First-principles data

As measured, V2O5 (Pmmn) has an optical gap of 2.3 eV (orthorhombic layered (Pmmn), single crystal, 300 K, transmission EELS). At the DD-RSH-CAM level, α-vanadium(V) oxide shows a calculated widest DOS gap near the Fermi level EF of 4.729 eV and a calculated ε(lowest unoccupied) − ε(highest occupied) of 4.729 eV. In experiments on undoped KH2PO4 (I-42d), the band gap is 6.95 eV (298 K). According to r²SCAN+rVV10, a Si_P center in KDP (KH2PO4) (space group Fdd2) (1-in-4 replacement) has a calculated widest DOS gap near the Fermi level EF of 4.835 eV and a calculated ε(lowest unoccupied) − ε(highest occupied) of 0.818 eV. At the LDA level, a neutral Vac_Mg center in Cu1 K1 Mg1 S2 (space group P2/c) (cell size N_atoms = 40) (remark: doubtful: the moment doesn't fit the electron count, so bands are partly filled on this k-mesh) shows a calculated widest DOS gap near the Fermi level EF of 2.319 eV and a calculated ε(lowest unoccupied) − ε(highest occupied) of 0.000 eV. At the HSE06+D3 level, In3 S1 Se1 Te1 (space group P3m1) shows a calculated widest DOS gap near the Fermi level EF of 1.074 eV and a calculated ε(lowest unoccupied) − ε(highest occupied) of 1.074 eV.